Computed values

Formula	Symmetry	Method	Remark	Result	experimental value
A15 V3Si	Pm-3n	vdW-DF3-opt2	-	lattice constant a 4.671 Å	a = 4.71 Å (A15, Cr3Si type)
Cs$_{2}$HgSe$_{2}$	Pbam, orthorhombic	r2SCAN-L	-	lattice constant a 8.332 Å; lattice constant b 10.435 Å; lattice constant c 4.789 Å	a = 8.185, b = 10.33, c = 4.711 Å (100 K, diffraction, on the paper's own axes)
trizinc diarsenide	P4$_{2}$/nmc, tetragonal	SCAN	-	lattice constant a 8.288 Å; lattice constant c 11.645 Å	a = 8.32, c = 11.76 Å (Zn3P2 type)
potassium metasilicate	P2$_{1}$/c, monoclinic	SCAN	-	lattice constant a 6.238 Å; lattice constant b 12.709 Å; lattice constant c 15.679 Å; cell angle β 107.25 degrees	-
zinc-blende ZnSe	F-43m	r2SCAN+D3	-	lattice constant a 5.635 Å	a = 5.669 Å (300 K)
Ba$_{2}$V$_{4}$Te$_{3}$O$_{18}$	C2/c, monoclinic	AM05	-	lattice constant a 20.125 Å; lattice constant b 5.685 Å; lattice constant c 14.793 Å; cell angle β 99.38 degrees	-
Ca3Fe2Si3O12	Ia-3d	vdW-DF2	-	lattice constant a 12.321 Å	a = 12.064 Å (293 K, diffraction)
Ba$_{3}$Bi$_{2}$TeO$_{9}$	P$\bar{3}$c1, trigonal	r2SCAN0	-	lattice constant a 6.176 Å; lattice constant c 14.731 Å	a = 6.183, c = 14.864 Å (diffraction)
cubic Laves phase HoIr$_{2}$	-	hybrid DFT (HSE06)	-	lattice constant a 7.489 Å	a = 7.503 Å (diffraction)
EuPd$_{2}$Si$_{2}$	I4/mmm, tetragonal	r2SCAN0	-	lattice constant a 4.256 Å; lattice constant c 9.882 Å	a = 4.24, c = 9.863 Å (300 K, powder X-ray diffraction)
wurtzite magnesium telluride	P6$_{3}$mc, hexagonal	OFR2	-	lattice constant a 4.544 Å; lattice constant c 7.369 Å	a = 4.54, c = 7.39 Å (wurtzite, 298 K)
KIn(TeO$_{3}$)$_{2}$	Pnma, orthorhombic	BEEF-vdW	-	lattice constant a 13.682 Å; lattice constant b 5.934 Å; lattice constant c 8.691 Å	a = 13.304, b = 5.834, c = 8.251 Å (298 K, diffraction, on the paper's own axes)
copper	-	DFT-PBE	-	lattice constant a 3.629 Å	a = 3.608 Å (fcc, polycrystal, electrodeposited, 99.8% pure)
CsYCdSe$_{3}$	Cmcm, orthorhombic	PBE+D3	-	lattice constant a 4.230 Å; lattice constant b 15.869 Å; lattice constant c 11.027 Å	a = 4.239, b = 15.819, c = 11.064 Å (153 K, diffraction, on the paper's own axes)
cubic gadolinium sesquioxide	-	r2SCAN+D4	-	lattice constant a 10.777 Å	a = 10.812 Å (C-rare earth (bixbyite), not the stable form)
uranium diboride	P6/mmm, hexagonal	DFT (r2SCAN)	-	lattice constant a 3.087 Å; lattice constant c 4.050 Å	a = 3.129, c = 3.989 Å (C32, B-rich)
LaIr$_{3}$	R$\bar{3}$m, rhombohedral	MS2	-	lattice constant a 5.341 Å; lattice constant c 26.345 Å	a = 5.32, c = 26.34 Å (rhombohedral PuNi3 type, hexagonal setting, diffraction)
dodecacalcium hepta-aluminate	I$\bar{4}$, tetragonal	DFT-PBE	-	lattice constant a 12.111 Å; lattice constant c 12.007 Å	-
PbCu$_{2}$O$_{2}$	C2/c, monoclinic	revPBE	-	lattice constant a 8.349 Å; lattice constant b 8.621 Å; lattice constant c 6.118 Å; cell angle β 131.66 degrees	a = 8.223, b = 8.289, c = 6.015 Å (diffraction, on the paper's own axes)
Fe$_{2}$MnSi	Fm$\bar{3}$m, cubic	BLYP	-	lattice constant a 5.667 Å	a = 5.59 Å (diffraction)
LuRh$_{2}$ Laves phase	-	DFT-PBEsol	-	lattice constant a 7.370 Å	a = 7.412 Å (C15 Cu2Mg type)
Cr3Si	Pm-3n	rev-vdW-DF2	-	lattice constant a 4.492 Å	a = 4.55 Å (Cr3Si type (A15))
Cs$_{2}$ZnSn$_{3}$Se$_{8}$	P2$_{1}$2$_{1}$2$_{1}$, orthorhombic	vdW-DF2	-	lattice constant a 8.088 Å; lattice constant b 13.204 Å; lattice constant c 19.317 Å	a = 7.815, b = 12.653, c = 18.375 Å (293 K, diffraction, on the paper's own axes)
FeB-type YNi	-	BEEF-vdW	-	lattice constant a 7.105 Å; lattice constant b 4.199 Å; lattice constant c 5.486 Å	a = 7.12 Å (single crystal, single-crystal rotation and Weissenberg X-ray photographs, on the paper's own axes)
full-Heusler Ni2HfSn	Fm-3m	revPBE	-	lattice constant a 6.324 Å	a = 6.24 Å (diffraction)
tetradymite-type Sb2Te2Se	R-3m	PBE+D3	-	lattice constant a 4.186 Å; lattice constant c 29.442 Å	a = 4.188, c = 29.937 Å (302 K, diffraction)
potassium lead chloride	P2$_{1}$/c, monoclinic	DFT-PBE	it relaxed far from the starting structure	lattice constant a 8.955 Å; lattice constant b 8.222 Å; lattice constant c 12.743 Å; cell angle β 90.37 degrees	-
pyrophanite (manganese metatitanate)	-	optB86b-vdW	-	lattice constant a 5.107 Å; lattice constant c 14.171 Å	a = 5.155, c = 14.18 Å (pyrophanite, ilmenite type, 298 K, X-ray diffraction)
CsYHgSe$_{3}$	Cmcm, orthorhombic	DFT (LDA)	-	lattice constant a 4.158 Å; lattice constant b 15.481 Å; lattice constant c 10.794 Å	a = 4.223, b = 15.839, c = 10.997 Å (153 K, diffraction, on the paper's own axes)
L12-ordered Mn$_{3}$Ir	-	DFT-PBEsol	-	lattice constant a 3.621 Å	a = 3.778 Å (L12 ordered cubic)
Ba$_{6}$SbB$_{3}$S$_{12}$	P2$_{1}$/c, monoclinic	r2SCAN-L	-	lattice constant a 12.939 Å; lattice constant b 21.150 Å; lattice constant c 8.476 Å; cell angle β 101.94 degrees	-
HgF	I4/mmm	DFT-PBEsol	-	lattice constant a 3.679 Å; lattice constant c 10.879 Å	a = 3.67, c = 10.9 Å (D3_1 type)